{"compound": "ordered Ba1.5Ca0.5Zn", "space_group": "P4/mmm, #123", "method": "r2SCAN", "cell volume per atom [A^3/atom]": 40}
{"compound": "RhBaSb", "space_group": "P21/c, #14", "method": "r2SCAN+rVV10", "cell volume per atom [A^3/atom]": 28}
{"compound": "YTlCs2Cl6", "space_group": "P21/c, #14", "method": "r2SCAN+rVV10", "cell volume per atom [A^3/atom]": 35}
{"compound": "AuSb", "space_group": "Cmcm, #63", "method": "r2SCAN+rVV10", "cell volume per atom [A^3/atom]": 24}
{"compound": "NiMg2", "space_group": "I4/mcm, #140", "measured": "NiMg2 (P6222): volume 17.17 Å³/atom (diffraction)", "method": "r2SCAN", "cell volume per atom [A^3/atom]": 17}
{"compound": "CuRbCsAs", "space_group": "P21/m, #11", "method": "r2SCAN+rVV10", "cell volume per atom [A^3/atom]": 32}
{"compound": "C12H14CuN4O4", "space_group": "P21, #4", "method": "r2SCAN+rVV10", "cell volume per atom [A^3/atom]": 9}
{"compound": "PdCs3F6", "space_group": "P4/mnc, #128", "method": "r2SCAN", "cell volume per atom [A^3/atom]": 22}
{"compound": "TlTaP2O8", "space_group": "C2/m, #12", "method": "r2SCAN", "cell volume per atom [A^3/atom]": 16}
{"compound": "Al3Ag4", "space_group": "C2/m, #12", "method": "r2SCAN", "cell volume per atom [A^3/atom]": 16}
{"compound": "Ru3MnTa4", "space_group": "Pmmm, #47", "method": "r2SCAN", "cell volume per atom [A^3/atom]": 15}
{"compound": "Al2SrBaSi2", "space_group": "P-3m1, #164", "method": "r2SCAN", "cell volume per atom [A^3/atom]": 26}
{"compound": "Ru4VSc3", "space_group": "P4/mmm, #123", "method": "r2SCAN", "cell volume per atom [A^3/atom]": 15}
{"compound": "In2FeSbO7", "space_group": "Imma, #74", "method": "r2SCAN+U", "cell volume per atom [A^3/atom]": 12}
{"compound": "Pt3ScCa2Si4", "space_group": "P-4m2, #115", "method": "r2SCAN", "cell volume per atom [A^3/atom]": 18}
{"compound": "FeHgRb2Br6", "space_group": "C2/m, #12", "method": "r2SCAN+U+rVV10", "cell volume per atom [A^3/atom]": 31}
{"compound": "RhGeTe", "space_group": "P21", "method": "r2SCAN", "cell volume per atom [A^3/atom]": 20}
{"compound": "Au3BaP", "space_group": "Cmcm, #63", "method": "r2SCAN", "cell volume per atom [A^3/atom]": 23}
{"compound": "BiLaTl2Se4", "space_group": "P2/m, #10", "method": "r2SCAN+rVV10", "cell volume per atom [A^3/atom]": 31}
{"compound": "InZr4SiC2", "space_group": "P-6m2, #187", "method": "r2SCAN", "cell volume per atom [A^3/atom]": 17}
{"compound": "Cm4BCl5", "space_group": "C2/m, #12", "method": "r2SCAN+rVV10", "cell volume per atom [A^3/atom]": 26}
{"compound": "TcKBr6Cl", "space_group": "P1, #1", "method": "r2SCAN+rVV10", "cell volume per atom [A^3/atom]": 32}
{"compound": "NaMnBr3", "space_group": "Ama2", "method": "r2SCAN+U+rVV10", "cell volume per atom [A^3/atom]": 32}
{"compound": "GaInSr", "space_group": "Imm2, #44", "method": "r2SCAN", "cell volume per atom [A^3/atom]": 27}